With hybrid DFT (HSE06), we obtain for CsK5H4F2 (C2/m, monoclinic) a volume per atom of 22.9 A^3/atom. Calculations on I_Te (site 2 of 4) in ordered Hf0.5Ti0.5Te2 (P-3m1, trigonal) (on 1 of 24 sublattice sites) with HSE06+D3(BJ) (remark: doubtful: it includes the strain energy of another functional's geometry) yield a substitution energy of -0.22 eV. With DFT-PBEsol, we obtain for a (100)-cut slab of ScAu8Ag2 (about 14 Å thick, orientation given in the ordered crystal's axes, with lithium in place of the outermost silver) a mean nearest-neighbor separation of 2.771 Å, a thickness d from the bottommost to the topmost atom of 13.10 Å and a nearest-neighbour distance from a substitution site to the rest of the slab of 2.652 Å. Calculations on Mg_Li in LiRuO3 (R-3c, rhombohedral) (on 1 of 8 sublattice sites) with DFT (r2SCAN) (remark: doubtful: a missing or small moment may come from starting with too little spin, or none) yield a mean density of states in a window of roughly ±0.4 eV centred on EF of 0.607 states/eV per atom. Calculations on BaCu2GaS4 (I-42m, tetragonal) with r²SCAN+D3(BJ)-ATM+SOC (remark: doubtful: it includes the strain energy of another functional's geometry) yield a formation energy per atom of -1.04 eV per atom. With DFT-PBEsol, we obtain for a (100)-oriented V3Ru4Ni surface (I4/mmm, tetragonal) (slab thickness = 8.4 Å) a surface formation energy of 2.80 J/m². Calculations on a (11-20)-oriented RbGaPH surface (P3m1, trigonal) (slab thickness = 3.9 Å) with DFT (LDA) yield a valence band maximum below the vacuum level of 3.34 eV. With r²SCAN+rVV10, we obtain for Co2B (I4/mcm) a mean density of states in a window of roughly ±0.4 eV centred on EF of 0.649 states/eV per atom, a spin polarization around the Fermi energy of -60.05 % and a highest spin magnetic moment among all atomic sites of 1.445 Bohr magnetons. In the lab, it shows an ordered moment of 0.764 μB (for Co, saturation magnetization). With DFT-PBEsol, we obtain for a (010)-oriented Mg2La3Pt2AuIn surface (Amm2, orthorhombic) (slab thickness = 6.6 Å) a surface formation energy of 1.19 J/m². Calculations on Zr2TaSi2 (P4/mbm) with DFT (r2SCAN) yield a lattice parameter a of 6.859 Å and a unit-cell parameter c of 3.745 Å. With HISS, we obtain for a (001)-oriented EuIrSn2 surface (Cmcm, orthorhombic) (slab thickness = 7.5 Å) a calculated band gap of 0.00 eV. Calculations on the (110) surface of RhZn (Pm-3m) (6.3 Å film) with DFT (r2SCAN) yield a mean density of states in a window of roughly ±0.2 eV centred on EF of 0.806 states/eV per atom. Calculations on the (100) surface of La5Ir2Zn5 (C2/m) (5.7 Å film) with MS-PBEl yield a calculated band gap of 0.00 eV. With revTPSS, we obtain for CoNiAl3 (P3m1, trigonal) a mean density of states in a window of roughly ±0.4 eV centred on EF of 0.550 states/eV per atom. Calculations on BaOsTeO6 (P312, trigonal) with HSE03 (remark: doubtful) yield a calculated width of the largest electronic gap close to EF of 1.158 eV. With DFT (LDA), we obtain for Mg2Zn4In3GaO12 (Pm) (remark: doubtful) a directional harmonic mean hole mass ⟨1/mh*⟩⁻¹ of 1.014 m₀.